First-principles data

With PET-OMat-S (machine-learned potential), we obtain for CePdP (P6₃/mmc) a volume of 20.1 Å³ per atom. With r2SCAN, we obtain for HfPdCuIn (F-43m) (+4.5% biaxial strain in the (110) plane) a volume of 17.6 Å³ per atom. Calculations on Ni₂Al₃ (P6₃/mmc) with r2SCAN yield a volume of 14.5 Å³ per atom. With r2SCAN, we obtain for LaCa₄Mg (P4/mmm) a volume of 38.6 Å³ per atom. Calculations on L12 Mn₃Pt with PBEsol yield a volume of 11.6 Å³ per atom. As measured, it has a volume of 14.08 Å³/atom (diffraction). With vdW-DF, we obtain for TiIr2 (Cmmm) a volume of 15.2 Å³ per atom. Calculations on Sr₂Mg₄Pt₂SnPb (Amm2) with N12 yield a volume of 24.5 Å³ per atom. With LAK, we obtain for ZrAuAl₂ (P4/mmm) a volume of 17.8 Å³ per atom. With LDA, we obtain for cadmium nitride (R3̄c) a volume of 14.8 Å³ per atom. With r2SCAN+SOC, we obtain for Rb₂Cu₂HfS₄ (C222) (+3% uniaxial strain parallel to [001]) a volume of 24.6 Å³ per atom. Calculations on Cd2Mg2S3Te (R3m) with PET-OMAD-S+D3(BJ) (machine-learned potential) yield a volume of 24.9 Å³ per atom. Calculations on blue gold (AuIn₂) (+1.5% uniaxial strain parallel to [110]) with SOGGA11 yield a volume of 24.1 Å³ per atom. In experiments on unstrained AuIn2 (Fm-3m), the volume is 22.91 Å³/atom (diffraction). Calculations on BaCdW2O8 (I-4m2) with r2SCAN+rVV10 yield a volume of 16.6 Å³ per atom. With PBEsol, we obtain for TaTi₄C₅ (I4/m) a volume of 10.1 Å³ per atom. With r2SCAN, we obtain for Ni2CuIn (P4/mmm) a volume of 12.9 Å³ per atom. Calculations on ZnSnAsSb (R3m) with PET-OMat-S (machine-learned potential) yield a volume of 29.4 Å³ per atom. With LDA, we obtain for LuAl₂N₃ (Imm2) a volume of 11.9 Å³ per atom. With HISS+SOC, we obtain for K2HgSiS4 (I-42m) a volume of 27.6 Å³ per atom. With r2SCAN, we obtain for InGa2Al3N6 (P3m1) a volume of 11.5 Å³ per atom. Calculations on IrRh₇ (Fm3̄m) with PET-MAD-S 1.6 (machine-learned potential) yield a volume of 13.8 Å³ per atom. Calculations on Pt₅Sn (P6̄2m) with LDA yield a volume of 15.6 Å³ per atom. With MACE-MPA-0+D3(BJ) (machine-learned potential), we obtain for InAl2B2N5 (Imm2) (+1.5% uniaxial strain along [001]) a volume of 9.2 Å³ per atom. With r2SCAN, we obtain for Sc₂GaN₃ (I4/mmm) ((001)-plane biaxial strain: +1%) a volume of 11.0 Å³ per atom. Calculations on MgYAl (P6₃/mmc) with r2SCAN yield a volume of 23.5 Å³ per atom.